sperrylite (platinum diarsenide) | DFT-PBEsol | volume 17.8 A^3/atom; vs experiment: volume = 17.70 Å³/atom (diffraction)
chopinite magnesium orthophosphate, ion: Cu, by: interstitial, directions: 1 | a learned potential (on structures that it relaxed and DFT didn't) | MLFF-predicted migration energy Em of Cu_i along the easiest route 2.23 eV
rhombohedral Sr5Ca2Mg4O5N4 (R3m) | DFT (r2SCAN) | K0 102 GPa
rhombohedral Cs12Pd5C10 (R-3) | DFT (r2SCAN) | volume 28.4 A^3/atom
trigonal SnMo2O8 (P-3m1) | evGW0 | calculated band gap 6.47 eV
orthorhombic K2NiS2 (Immm) | DFT (r2SCAN) | ΔEf -1.03 eV/atom
rhombohedral Mn2Co8Pt10B (R-3m) | DFT (r2SCAN) | maximum atomic magnetic moment μ_max 4.07 Bohr magnetons | μ_0M_s 1.09 T | magnitude of the spin polarization at the Fermi level 42 % | energy of the lowest non-ferromagnetic order relative to the ferromagnetic state 19 meV per magnetic atom
rhombohedral TaMn4Cu27 (R3m), (0001) facet | DFT (r2SCAN) | specific surface energy 1.52 J m⁻²
orthorhombic TiRuIrAl (Pmma) | DFT (r2SCAN) | ΔEf -0.98 eV/atom
tetragonal Mg26PdSe27 (I-4m2) | HSEsol | ΔEf -1.33 eV/atom
chalcopyrite-type BeSiP2 | r2SCAN+rVV10 | K0 101 GPa
orthorhombic ThSi (thorium monosilicide) (Cmcm), (111) facet | r2SCAN+rVV10 | vacuum work function 3.46 eV
cubic ordered Cd0.75Zn0.25Te (P-43m) | G0W0 with spin-orbit coupling | calculated band gap 1.63 eV
Na2BiSbO6 (R3) | the study of doping limits (r2SCAN, against HSE06's band edges) | VBM-referenced Fermi energy at the hole-doping limit 1.92 eV | n-type doping limit below the conduction band minimum -0.92 eV
Cu3Al15TeS23 (P1) | hybrid DFT (HSE06) | calculated band gap with SOC 2.61 eV
orthorhombic LiCaAs (Pnma), H at an interstitial site | r2SCAN+rVV10, against HSE06's band edges | donor level below the CBM 1.34 eV | acceptor ionization energy 0.46 eV | deepest defect transition level, from the nearer of the VBM and CBM 0.46 eV | formation energy of interstitial H⁺ with the Fermi level at the valence band maximum 1.08 eV